{"formula": "cubic Pb2MnWO6", "sg": "Fm-3m", "xc": "DFT-r2SCAN", "mean atomic volume [Å^3/atom]": 13.3}
{"formula": "Mn12Ge5", "sg": "R32", "xc": "DFT-PBEsol", "remark": "doubtful", "unit-cell parameter a [Å]": 6.762, "lattice parameter c [Å]": 15.49, "theoretical density [g/cm³]": 8.303, "avg. NN distance rNN [Å]": 2.396}
{"formula": "Ni3Tl2Se2", "sg": "R-3m", "xc": "r2SCAN+rVV10", "mean atomic volume [Å^3/atom]": 18.0}
{"formula": "tetragonal MnOsCo6Ga4", "sg": "I4/mmm", "xc": "BEEF-vdW", "density of states N(E) averaged over approximately EF ± 0.4 eV [states/eV per atom]": 0.874, "spin polarization ratio near the Fermi energy [%]": 9.29, "highest spin magnetic moment among all atomic sites [μ_B]": 2.287}
{"formula": "monoclinic NbSn2S3Te2Se", "sg": "Cm", "xc": "r2SCAN+D3(BJ)", "mean atomic volume [Å^3/atom]": 27.1}
{"formula": "Al2Bi2Se5", "sg": "P-3m1", "xc": "sX-LDA", "theoretical energy band gap [eV]": 0.00}
{"formula": "monoclinic Ag2GeS3", "sg": "Cc", "case": "(001) plane strained biaxially by -3%", "xc": "DFT-r2SCAN", "mean atomic volume [Å^3/atom]": 21.5, "experimental value": "unstrained Ag2GeS3 (Cmc21): volume 22.06 Å³/atom (diffraction)"}
{"formula": "tetragonal CaCuZnGe2", "sg": "I-4m2", "xc": "HSE12", "lowest q = 0 optical phonon frequency ν_opt (minus sign if imaginary) [cm⁻¹]": 65.36}